Calculated properties

magnesium titanate (MgTiO3), (0001)-oriented film, ~9 Å thick, outermost Mg replaced by Ge by HSE03 -> calculated smallest direct gap 3.544 eV
HgCdSSe (R3m, no. 160), (11-20)-oriented surface, 8.5 Å thin film by r2SCAN -> calculated smallest direct gap 1.352 eV
lithium nitride hydride (Li4NH) (I4_1/a, no. 88) by PBEsol -> calculated smallest direct gap 2.318 eV
1T-SnSe2 (P-3m1) by r2SCAN -> calculated smallest direct gap 1.199 eV; vs measured: smallest direct gap = 1.62 eV (CdI2 type, single crystal, 300 K, forbidden direct transitions, optical absorption edge)
barium carbonate (BaCO3) (R3m, no. 160), (11-20)-oriented surface, 5.4 Å thin film by HSE06@PBE -> calculated smallest direct gap 5.669 eV
Ca3S2Se (P-6m2, no. 187), (11-20)-oriented surface, 6.0 Å thin film by HSE06@PBE -> calculated smallest direct gap 2.766 eV
Cd3SeS2 (Imm2), (100) surface, 4.2 Å film by PBEsol -> calculated smallest direct gap 2.021 eV
ZnSiN2 (P3m1), (11-20) surface, 7.7 Å film by PBE0@PBE -> calculated smallest direct gap 3.192 eV
lead tin oxide PbSn3O4 (P4mm, no. 99), two-dimensional structure, 1 monolayer by HSE06@PBE -> calculated smallest direct gap 3.713 eV
Pb6S5Se (P-3m1, no. 164), (10-10)-oriented surface, 3.6 Å thin film by HSE06@PBE -> calculated smallest direct gap 1.577 eV
SrCaTi2O6, (100) film, about 8 Å thick, with Se for the outermost O by r2SCAN+D3(BJ)-ATM -> calculated smallest direct gap 1.185 eV
ordered ZnS0.5Te0.5 (P3m1, no. 156) by HSE06 -> calculated smallest direct gap 1.268 eV
magnesium silicon nitride (MgSiN2) (R3m, no. 160) by PBEsol -> calculated smallest direct gap 1.573 eV; vs measured: MgSiN2 (Pna21): smallest direct gap = 6.35 eV (film, optical transmittance)
2H-silicon carbide (P6_3mc, no. 186), (10-10)-oriented surface, H-terminated 10.7 Å slab by HSE06 -> calculated smallest direct gap 4.055 eV; vs measured: bulk SiC (3C, F-43m): smallest direct gap = 5.8 eV (X5v-X1c critical point transition, assigned with band calculation, reflectivity)
ordered HgSe0.5Te0.5 (R3m, no. 160), (11-20)-oriented surface, 6.9 Å thin film by HSE03 -> calculated smallest direct gap 1.170 eV
AlB3N4 (P3m1, no. 156), (11-20)-oriented surface, 5.4 Å thin film by PBE -> calculated smallest direct gap 2.594 eV
calcium vanadium nitride Ca2VN3 (C2/c, no. 15) by PBEsol -> calculated smallest direct gap 1.829 eV
yttrium tantalate (YTaO4) (I-4m2, no. 119) by SCAN -> calculated smallest direct gap 3.414 eV; vs measured: YTaO4 (C2/c): band gap = 5.0 eV (transmittance)
orthorhombic perovskite sodium tantalate (Pnma, no. 62) by GLLB-SC -> calculated smallest direct gap 4.954 eV; vs measured: band gap = 4.0 eV (orthorhombic perovskite)
α-quartz silica (P3_221, no. 154), (0001)-oriented surface, 9.1 Å thin film by HSE06 -> calculated smallest direct gap 5.514 eV; vs measured: bulk SiO2 (P42/mnm): optical gap = 8.75 eV (single crystal, 290 K, optical absorption threshold)
ordered MoS1.5Se0.5 (Pm, no. 6) by LDA -> calculated smallest direct gap 1.104 eV
B2NP (R3m, no. 160) by PBE -> calculated smallest direct gap 1.388 eV
Ga3In3Se4Te2 (Cm, no. 8) by revPBE+D3(BJ) -> calculated smallest direct gap 0.448 eV
Ge4H, two-dimensional structure by PBEsol -> calculated smallest direct gap 0.204 eV